Benchmark for C3H4N6O (P21/c)

### Volume
| source | value | notes |
|---|---|---|
| r2SCAN+rVV10 | 9.48 Å³/atom | calculated |
| lab | 10.09 Å³/atom | 200 K, diffraction |